Computed values

In experiments on TiO2 (P42/mnm), the formation enthalpy is -943.9 kJ/mol (298 K, CODATA review of thermochemical data). According to SCAN, titanium oxide (TiO₂) (P6₃/mmc) (remark: doubtful: it includes the strain energy of another functional's geometry) has a formation energy of -3.24 eV/atom.
According to HSE06@PBE, an atomically thin sheet of BiSb₃S₃Te₃ (remark: doubtful) has an electron affinity of 4.02 eV.
According to DFT-PBEsol, a neutral Al vacancy (site 1 of 4) in intermetallic WPt₆Al₆ (Cm) (26-atom cell) has a density of states within about 0.4 eV of the Fermi level of 0.416 states/eV per atom.
In experiments on bulk SiC (2H, P63mc), the band gap is 3.3 eV (298 K, indirect, approximate). At the DFT (r2SCAN) level, the (10-10) surface of 2H-SiC (P63mc) (10.7 Å film, hydrogen-capped) shows a calculated band gap of 3.13 eV.
According to DFT-PBE, Si substituting for Al in Mn2AlAs (P21) (12.5% Si) has a net spin moment of the cell of 30.56 μB and a largest spin moment on one atom of 2.260 μB.
According to DFT-PBE, the (11-20) surface of In2AlP2As (P3m1) (10.4 Å film) has an ionization potential of 5.27 eV.
At the WC level, the rock-salt InN(001) surface (Fm3̄m) (11.6 Å film) (remark: doubtful: it includes the strain energy of another functional's geometry) shows a surface energy of 0.90 J/m2.
At the rSCAN level, a neutral Sn vacancy in SnSi7 (P-43m) (32-atom cell) shows a net spin moment of the cell of 2 μB and a largest spin moment on one atom of 0.143 μB.
At the DFT-PBEsol level, Al substituting for Si in orthorhombic MgSiN2 (Pna21) (25% Al) (remark: doubtful: the moment doesn't fit the electron count, so bands are partly filled on this k-mesh) shows a net spin moment of the cell of 0.825 μB and a largest spin moment on one atom of 0.095 μB.
At the PET-OMAD-S (machine-learned potential) level, Ru4AlGe3 (Im-3m) shows a volume of 13.3 Å³/atom.
At the GFN1-xTB (tight binding) level, a neutral S vacancy (next to 3 Nb) in niobium molybdenum sulfide (NbMoS₄) (P6̄m2) (24-atom cell) shows a density of states within about 0.4 eV of the Fermi level of 0.435 states/eV per atom.
At the PBE+D3(BJ) level, a neutral As vacancy (6-fold site) in As2S3 (C2/m) (30-atom cell, As-rich) shows a formation energy of 2.31 eV.
At the DFT-PBE level, the ordered PbS₀.₇₅Se₀.₂₅(101̄0) surface (R3̄m) (4.9 Å film) shows an electron affinity of 3.35 eV.
Experimentally, CdI2 (P3m1) has a volume of 35.47 Å³/atom (diffraction). According to PBE+D3(BJ), 6H-CdI₂ (P3̄m1) has a volume of 35.5 Å³/atom.
According to RPBE, the β-Si₃N₄(0001) surface (7.3 Å film) has an ionization potential of 5.67 eV.
At the DFT-PBE level, pyrochlore Bi₂Sn₂O₇ (Fd3̄m) shows a formation energy of -1.41 eV/atom.
Experimentally, undoped BiSeI (Pnma) has a band gap of 1.31 eV (single crystal, optical measurement). At the DFT (LDA) level, Pb at the Bi position in BiSeI (Pnma) (1 in 8) shows a calculated widest gap near the Fermi level of 1.369 eV and a calculated gap between filled and empty levels of 0.000 eV.
In experiments on bulk PbS (NaCl type, Fm-3m), the band gap is 0.42 eV. According to hybrid DFT (HSE06), the B1 PbS(001) surface (17.7 Å film) has a calculated band gap of 1.46 eV.
When Au3In (Pmmn) is measured, the volume is 17.98 Å³/atom (diffraction). According to SevenNet-0 (machine-learned potential), epsilon-Au₃In has a volume of 19.0 Å³/atom.
At the WC level, the (010) surface of NbW (Cmmm) (11.2 Å film) shows a density of states within about 0.2 eV of the Fermi level of 0.811 states/eV per atom.
According to optB88-vdW, the (100) surface plane of titanium niobium nitride (Ti₃NbN₄) (I4/mmm) (10.7 Å film) (remark: doubtful: it includes the strain energy of another functional's geometry) has a surface energy of 1.59 J/m2.
At the PET-MAD-S 1.6 (machine-learned potential) level, the Ga₃AsSb₂(010) surface (Imm2) (6.3 Å film) shows a surface energy of 0.59 J/m2.
At the DFT-PBE level, the ordered Ge₀.₅SiSn₀.₅C(100) surface (I4̄m2) (5.3 Å film) shows a work function of 4.91 eV.
At the RPBE+D3 level, an atomically thin sheet of ordered Sb₂Se₀.₅Te₂.₅ (P2/m) (3 layers) shows an ionization potential of 4.43 eV.
According to DFT-PBEsol, the (100) surface plane of silver copper oxide (AgCuO) (P4₃22) (13.2 Å film) has a mean distance to the nearest neighbour of 1.900 Å, a distance between the film's outermost nuclei of 12.38 Å and a shortest distance between two atoms of 1.736 Å.
At the DFT-PBE level, TiSnSi₂O₈ (P3) shows a hole mass (harmonic mean over directions) of 1.518 m_e and a highest zone-centre vibration of the computed cell of 1136 cm⁻¹.
According to DFT (LDA), ordered Sn₀.₅Ge₀.₅O₂ (I4₁md) has an energy of mixing from SnO2 and GeO2 in the P42/mnm structure of 46.28 meV/atom.
At the PET-OMat-S (machine-learned potential) level, the (110) surface of Li3As (Fm-3m) (15.2 Å film) shows a surface energy of 0.66 J/m2.
According to PET-OMat-S+D3(BJ) (machine-learned potential), an atomically thin sheet of BiSb₃Se₃Te₃ (Pm) (2 layers) has a cleavage energy of 0.41 J/m2.
Experiment gives MgO (phase not stated) a surface energy of 1.2 J/m² (single crystal, 77 K, approximate mean effective surface energy to initiate cleavage, pre-cracked and tested at -196 C, double-cantilever beam cleavage). According to rigid-ion Morse (force field), the wurtzite MgO(101̄0) surface (P6₃mc) (14.3 Å film) has a surface energy of 1.22 J/m2.
At the DFT (LDA) level, Zn at the Ga position (site 1 of 3) in ordered Ga₁.₅Al₀.₅O₃ (R3) (1 in 12) shows a net spin moment of the cell of 1 μB and a largest spin moment on one atom of 0.114 μB.
At the HSE03 level, a neutral Se vacancy (next to 3 Tl) in TlGaSSe (P3m1) (32-atom cell) (remark: doubtful: the step to a band edge, which was taken from another method's bands, may not hold here) shows a calculated widest gap near the Fermi level of 0.497 eV and a calculated gap between filled and empty levels of 0.497 eV.